{"formula": "4H-zinc sulfide", "case": "biaxially strained by -0.8% in the (10-10) plane", "xc": "PET-OMat-S+D3(BJ) (machine-learned potential)", "average volume per atom [Å3/atom]": 19.3, "measured": "unstrained ZnS (4-layer polytype, P63mc): volume = 19.81 Å³/atom (diffraction)"}